AlGaSrS4 (No. 125)
functional: r2SCAN
volume: 23.8 Å³/atom

GaAgSr2 (No. 225)
functional: r2SCAN
volume: 29.4 Å³/atom

Ga2Ni2LaMg (No. 12)
functional: r2SCAN
volume: 18.0 Å³/atom

Al2B4N3P3 (C222)
functional: PBEsol
volume: 10.1 Å³/atom

ZnCuMg (No. 74)
functional: WC
volume: 14.6 Å³/atom

PtCsH2 (No. 63)
functional: PET-MAD-S 1.6 (machine-learned potential)
volume: 22.6 Å³/atom

GeCu2O4 (No. 70), under biaxial strain of +1% in the (110) plane
functional: r2SCAN
volume: 11.0 Å³/atom

Al3In2As5 (No. 119), P = 3 GPa
functional: HSE06
volume: 24.0 Å³/atom

In7PAs6 (No. 160)
functional: r2SCAN
volume: 28.1 Å³/atom

TiNbVBi (I4/mmm)
functional: OFR2
volume: 17.9 Å³/atom

RuCo3Mo4W2 (No. 38)
functional: r2SCAN
volume: 14.1 Å³/atom

B7P2As3Sb2 (No. 160), under biaxial strain of +1.2% in the (11-20) plane
functional: PBEsol
volume: 14.4 Å³/atom

NbIn3O4 (No. 44)
functional: PBEsol
volume: 18.5 Å³/atom

CuMo2Ti3 (No. 123)
functional: PET-OMat-S (machine-learned potential)
volume: 15.5 Å³/atom

alpha-mercury sulfide, under biaxial strain of +0.8% in the (11-20) plane
functional: r²SCAN+D3(BJ)
volume: 24.3 Å³/atom
experiment: unstrained HgS (P3221): volume 23.55 Å³/atom (diffraction)

Zr4N3O (No. 65)
functional: LDA
volume: 11.6 Å³/atom